AgAsS (space group Pnma) was studied in r2SCAN, where its bulk modulus equals 53 GPa.
Within r²SCAN+U, Sr2Pb2CuFeO6 (space group Pnc2) is found to have a bulk modulus of 83 GPa.
Within r²SCAN+rVV10, La3Co2Sn7 (space group Cmmm) is found to have a bulk modulus of 74 GPa.
Ba2Pt3 (space group Cmce) was studied in r2SCAN, where its bulk modulus equals 77 GPa.
Ti2VO4 (space group Fdd2) was studied in r²SCAN+U, where its bulk modulus equals 176 GPa.
Within r2SCAN, Hf3TaRu4 (space group P4/mmm) is found to have a bulk modulus of 222 GPa.
CuCd2AlTe4 (space group I-4) was studied in r²SCAN+rVV10, where its bulk modulus equals 50 GPa.
Within PBEsol, La3TiO (space group Pm-3m) is found to have a bulk modulus of 66 GPa.
Within r2SCAN, Zr6Cu7Zn16 (space group Fm-3m) is found to have a bulk modulus of 125 GPa.
Within r2SCAN, MnFeGa2 (space group P4/mmm) is found to have a bulk modulus of 122 GPa.
Within PBEsol, Pd4Au3 (space group Immm) is found to have a bulk modulus of 192 GPa.
In3Sb2Te (space group Immm) was studied in r²SCAN+rVV10, where its bulk modulus equals 57 GPa.
Within r2SCAN, Cs3Bi7Se12 (space group Cm) is found to have a bulk modulus of 28 GPa.
Within r2SCAN, Ta5Re3 (space group Im-3m) is found to have a bulk modulus of 276 GPa.
Within r²SCAN+U, Fe2TiO5 (space group Cmcm) is found to have a bulk modulus of 189 GPa.
Within r2SCAN, Li3TbP2 (space group P-3m1) is found to have a bulk modulus of 66 GPa.
Within r2SCAN, K2SrP4O12 (space group I-4) is found to have a bulk modulus of 29 GPa.
GaS2 (space group P-1) was studied in r²SCAN+D4, where its bulk modulus equals 24 GPa.
Within r²SCAN+rVV10, ZrSiO4 (space group I41/amd) is found to have a bulk modulus of 232 GPa. In experiments on it, the bulk modulus is 227 GPa (zircon, tetragonal, single crystal, high-pressure single-crystal XRD).
Magnéli phase V8O15 was studied in r²SCAN+U, where its bulk modulus equals 208 GPa.
Sc2TiO5 (space group Pnma) was studied in r2SCAN, where its bulk modulus equals 181 GPa.
Within r2SCAN, Fe7Ni5 (space group Cmmm) is found to have a bulk modulus of 187 GPa.
Within r2SCAN, copper(I) tetracyanoborate (CuBC4N4) (space group P-43m) is found to have a bulk modulus of 68 GPa.
Within r2SCAN, SrZn2N2 (space group P-3m1) is found to have a bulk modulus of 122 GPa.